First-principles data

| compound | symmetry | experimental value | functional | V/N [Å^3/atom] |
|---|---|---|---|---|
| β-AgVO3 | Cm, No. 8 | AgVO3 (C2/c): volume = 14.08 Å³/atom (diffraction) | r2SCAN | 12 |
| Co1 Mg5 O6 | C2/m, No. 12 | - | r²SCAN+U | 9 |
| As4 Be2 Si1 Sn1 | I-4, No. 82 | - | r2SCAN | 21 |
| Ti5S4 | I4/m | - | r2SCAN | 16 |
| Hf7 O16 Sr2 | R-3, No. 148 | - | r2SCAN | 13 |
| B6 Ba6 O18 Sr1 Zr1 | R-3, No. 148 | - | r2SCAN | 15 |
| AgSO4·H2O | P-1, No. 2 | - | r²SCAN+rVV10 | 11 |
| Ag2ZnSnTe2S2 | Fmm2 | - | r²SCAN+rVV10 | 27 |
| SrCa4Se5 | C2/m | - | r²SCAN+rVV10 | 27 |
| GaAlSbAs | R3m | - | r²SCAN+rVV10 | 26 |
| K1 O12 Sb3 Zn4 | R3, No. 146 | volume = 12.44 Å³/atom (293 K, diffraction) | r2SCAN | 13 |
| Ca2 O7 Si2 Zn1 | P-42_1m, No. 113 | volume = 12.80 Å³/atom (diffraction) | r2SCAN | 13 |
| As2 Fe1 Li1 O7 | C2, No. 5 | - | r²SCAN+U | 12 |
| Ba1 F7 W1 | P2_1/m, No. 11 | - | r²SCAN+U | 14 |
| Co6 Li1 P4 | P-6m2, No. 187 | - | r2SCAN | 11 |
| P2 S8 Sr3 | R-3c, No. 167 | - | r²SCAN+rVV10 | 26 |
| B1 Be2 F2 O3 Tl1 | R32, No. 155 | volume = 12.60 Å³/atom (293 K, diffraction) | r2SCAN | 12 |
| Hf1 O6 Ru1 Sr2 | I4/m, No. 87 | - | r2SCAN | 13 |
| Cu1 La1 O4 Sr1 | I4mm, No. 107 | - | r2SCAN | 13 |
| elpasolite Cs2KScCl6 | - | - | r²SCAN+rVV10 | 32 |
| Ba2 Fe1 Lu1 O6 | Fm-3m, No. 225 | - | r²SCAN+U | 13 |
| Ca1 F6 Ir1 | R-3, No. 148 | - | r2SCAN | 15 |
| Li7VN4 | P42/nmc | volume = 9.29 Å³/atom (diffraction) | r2SCAN | 9 |
| Fe2 O9 Se3 | P6_3/m, No. 176 | volume = 14.04 Å³/atom (293 K, diffraction) | r²SCAN+U | 14 |